DFT results

HfCoGa (P-62m) / DFT-r2SCAN / volume: 15.1 Å³/atom
AgIn3As2Te2 (P-4m2) / r2SCAN+rVV10 / volume: 30.7 Å³/atom
Hg8Cd7TiO16 (C2/m) / DFT-HSE06 / density: 8.69 g/cm³ / energy above competing phases: 58 meV/atom
Pd5Te6 (C2/m) / DFT-r2SCAN / formation energy: -0.29 eV/atom
BaAgBi (P63/mmc) / r2SCAN+rVV10 / magnetic moment: 0.00 μB/atom
Zn4V2O9 (P21) / G0W0 from r2SCAN (with r2SCAN's spin-orbit coupling added) / calculated least direct gap by G0W0 with spin-orbit coupling: 4.60 eV / calculated excess of the least direct gap over the band gap by G0W0 with spin-orbit coupling: 0.02 eV
Zn2Fe7O12 (I41/amd) / r2SCAN+U / free energy of adsorbed OH: 0.74 eV / overpotential of oxygen evolution: 0.72 V / free energy of the step from OH to O: 1.95 eV / distance from 1.6 eV of the free energy of the step from OH to O: 0.35 eV
K3O(NO2) (I4cm) / DFT-r2SCAN / volume: 19.0 Å³/atom [experiment: volume 19.74 Å³/atom (diffraction)]
face-centered cubic palladium / DFT-r2SCAN / largest atomic moment: 0.44 μB / magnetisation: 0.32 T / size of the spin polarisation at Fermi level: 79 % / lead of parallel spins over the best other order: 11.7 meV per magnetic atom
Y4C7 (P21/c), interstitial C / DFT-r2SCAN (remark: may include the filling of a band) / binding energy of one added C atom: -0.67 eV
Mg4TeSe3 (R3m) / DFT-HSE06 / calculated least direct gap: 2.46 eV
marcasite FeS2 (Pnnm) / DFT-r2SCAN / formation energy: -0.52 eV/atom [experiment: formation enthalpy -169.4 kJ/mol (marcasite, 298 K)]
Tb4CuS3 (R-3m) / DFT-r2SCAN / density: 7.57 g/cm³ / energy above competing phases: 44 meV/atom / states at Fermi level: 0.45 per eV per atom
distorted-rutile niobium(IV) oxide (I41/a), gallium at an interstitial site / DFT-r2SCAN / volume that one added Ga atom takes up: 7.6 Å³ / change of the cell's net moment with one Ga atom added: 1 μB
SrLa3MgAlO8 (Amm2) / the study of doping limits (r2SCAN, against HSE06's band edges) / p-type doping limit above the valence-band top: 1.69 eV
Ge2Te2Se (Fdd2) / r2SCAN+rVV10 / volume: 32.6 Å³/atom